First-principles data

Within vdW-DF2, Laves phase CsBi2 (space group Fd-3m) is found to have a V/N of 43.6 Å^3/atom.
Within r²SCAN+rVV10, orthorhombic LaGaO3 (space group Pnma) is found to have an energy of cohesion of 6.21 eV per atom.
Within revPBE, VMg2BiO6 (space group Pnma, orthorhombic) is found to have a static dielectric constant of 12.8.
B1 lithium hydride was studied in PBE, where its V/N equals 8.0 Å^3/atom. As measured, it has a volume of 8.45 Å³/atom (diffraction).
hexagonal nickel(II) sulfide was studied in optB88-vdW, where its ΔH_f equals -0.34 eV per atom. Experiment gives it a formation enthalpy of -92.8 kJ/mol, or -0.481 eV/atom (NiAs type, 298 K).
Fe2VSn (space group Fm-3m) was studied in vdW-DF3-opt2, where its ΔH_f equals -0.06 eV per atom.
NaCl-type lithium bromide was studied in rVV10, where its elastic stiffness coefficient c33 equals 48.9 GPa, its elastic stiffness coefficient c44 equals 20.0 GPa and its elastic stiffness coefficient c66 equals 20.0 GPa. As measured, it has a C44 of 19.1 GPa (rock salt, single crystal).
CdCl2 (cadmium chloride) (space group R-3m, rhombohedral) was studied in BEEF-vdW (remark: without LO-TO splitting), where its ω_max(Γ) equals 211 cm^-1.